DFT results

r²SCAN gives H3 Li2 Rh1 [Immm] a heat of formation of -0.43 eV atom⁻¹.
r²SCAN predicts that chalcopyrite BeSiAs$_2$ has a heat of formation of -0.30 eV atom⁻¹.
GGA-PBEsol gives Bi1 H1 Mg1 Tl1 [P4/nmm] a heat of formation of -0.12 eV atom⁻¹.
r²SCAN predicts that Y3Ni4Ga7 [Immm] has a heat of formation of -0.59 eV atom⁻¹.
r²SCAN predicts that As1 Co1 Pd1 [P4/nmm] has a heat of formation of -0.28 eV atom⁻¹.
In experiments on Sr2TiO4 (I4/mmm), the formation enthalpy is -2288 kJ/mol (298 K, Kubaschewski's thermochemical tables). HSE gives Ruddlesden-Popper strontium orthotitanate a heat of formation of -3.16 eV atom⁻¹.
GGA-PBE gives Y2WRuB4 [Pmn21] a heat of formation of -0.51 eV atom⁻¹.
r2SCAN+rVV10 predicts that Ga1 Na1 Te2 [Fdd2] has a heat of formation of -0.69 eV atom⁻¹.
In the lab, Cu1 Se1 Tl1 (P4/nmm) shows a formation enthalpy of -80.5 kJ/mol (298 K, EMF). GGA-PBE gives Cu1 Se1 Tl1 [P4/nmm] a heat of formation of -0.23 eV atom⁻¹.
In the lab, KIO3 (P1) shows a formation enthalpy of -501.4 kJ/mol (298 K). r²SCAN predicts that potassium iodate (KIO$_3$) [R3] has a heat of formation of -0.99 eV atom⁻¹.
r²SCAN gives Ba1 K1 N4 Nb2 [P4mm] a heat of formation of -1.11 eV atom⁻¹.
r2SCAN+rVV10 gives Cs2 I6 K1 Sc1 [Fm$\bar{3}$m] a heat of formation of -1.62 eV atom⁻¹.
r²SCAN gives Cu1 Si3 Y2 [P6/mmm] a heat of formation of -0.79 eV atom⁻¹.
r²SCAN predicts that Cs2AgGeCl5 [C2/m] has a heat of formation of -1.49 eV atom⁻¹.
r2SCAN+rVV10 predicts that Ba4 Br2 Sb5 [I4/mmm] has a heat of formation of -1.37 eV atom⁻¹.
r²SCAN predicts that O4 Rb3 Ta1 [Pnma] has a heat of formation of -2.42 eV atom⁻¹.
r²SCAN gives Pt1 Sb1 Th1 [F$\bar{4}$3m] a heat of formation of -1.10 eV atom⁻¹.
r2SCAN+rVV10 gives Al1 F6 Li1 Na2 [R3] a heat of formation of -3.44 eV atom⁻¹.
r²SCAN gives CsBiMo2O8 [Pccm] a heat of formation of -2.06 eV atom⁻¹.
GGA-PBEsol predicts that P1 Po1 Th2 [R$\bar{3}$m] has a heat of formation of -1.20 eV atom⁻¹.
r²SCAN gives Li2 O13 W4 [C2] a heat of formation of -2.35 eV atom⁻¹.
GGA-PBE predicts that In1 N2 Zr1 [R$\bar{3}$m] has a heat of formation of -0.52 eV atom⁻¹.
r²SCAN predicts that Pa1 Si3 [Pm$\bar{3}$m] has a heat of formation of -0.34 eV atom⁻¹.
r2SCAN+rVV10 predicts that tetragonal CsAuCl3 perovskite [I4/mmm] has a heat of formation of -1.32 eV atom⁻¹.
r2SCAN+D4 gives Hg$_2$O$_2$·H$_2$O [P2$_1$] a heat of formation of -0.66 eV atom⁻¹.
r²SCAN predicts that indium vanadate-V has a heat of formation of -2.22 eV atom⁻¹.
HSE predicts that Cd2 K2 O3 [P2$_1$/c] has a heat of formation of -1.11 eV atom⁻¹.
r2SCAN+rVV10 gives Ge1 H1 In1 Se4 [P2] a heat of formation of -0.28 eV atom⁻¹.
r2SCAN+rVV10 predicts that Hf1 Li2 S3 [R$\bar{3}$] has a heat of formation of -1.73 eV atom⁻¹.
r²SCAN predicts that B2 Ba1 Hf1 O6 [R$\bar{3}$] has a heat of formation of -3.21 eV atom⁻¹.
r²SCAN gives Au1 Rb1 Zn1 [P4/nmm] a heat of formation of -0.24 eV atom⁻¹.
r²SCAN predicts that Ca2 Mg1 N1 P1 [Ima2] has a heat of formation of -1.13 eV atom⁻¹.